Simulation summary

Within optB88-vdW, HfZr2SnO8 (space group P-1) (remark: doubtful: it includes the strain energy of another functional's geometry) is found to have a formation energy of -3.29 eV/atom. Within SevenNet-l3i5 (machine-learned potential), LuYIr6BC3 (space group P-6m2) is found to have a formation energy of -0.08 eV/atom. Within SevenNet-l3i5 (machine-learned potential), Hf3CN2 (space group Immm) is found to have a formation energy of -1.57 eV/atom. GeSSe (space group P3m1) was studied in r²SCAN+D3(BJ), where its formation energy equals -0.24 eV/atom. Ta2AsP (space group Imm2) was studied in PBE, where its formation energy equals -0.74 eV/atom. TiCoNiAl (space group P4mm) was studied in PBE (remark: doubtful: it includes the strain energy of another functional's geometry), where its formation energy equals -0.50 eV/atom. Within PET-MAD-S 1.6 (machine-learned potential), Ga2Al2NAs3 (space group Pm) is found to have a formation energy of -0.38 eV/atom. Within PET-OMat-S (machine-learned potential), YAl4 (space group Imma) is found to have a formation energy of -0.35 eV/atom. Within LDA, a sheet of GeAsSe (space group Pnna) (1 layer) (remark: doubtful: it includes the strain energy of another functional's geometry) is found to have a formation energy of -0.05 eV/atom. rock-salt hafnium nitride (space group Fm-3m) was studied in PBEsol, where its formation energy equals -1.98 eV/atom. When it is measured, the formation enthalpy is -88.24 kcal/mol (cubic). anti-CdI2-type dititanium oxide was studied in PBE (remark: doubtful: it includes the strain energy of another functional's geometry), where its formation energy equals -1.80 eV/atom. Within r2SCAN, rhombohedral LaOF (space group R-3m) is found to have a formation energy of -4.16 eV/atom. Measurements on LaOF (R-3m) find a formation enthalpy of -1211 kJ/mol, or -4.184 eV/atom (powder, 298 K, oxide melt drop solution calorimetry). Within PBEsol, Rb2MgZnH6 (space group Fm-3m) is found to have a formation energy of -0.16 eV/atom. Mo3NiB3 (space group Cmcm) was studied in MACE-MPA-0 (machine-learned potential), where its formation energy equals -0.50 eV/atom. In2Ga3AlSb4As2 (space group Cm) was studied in PET-OMat-S (machine-learned potential), where its formation energy equals -0.15 eV/atom. AlInGa4As6 (space group C222) was studied in PET-MAD-S 1.6 (machine-learned potential), where its formation energy equals -0.45 eV/atom.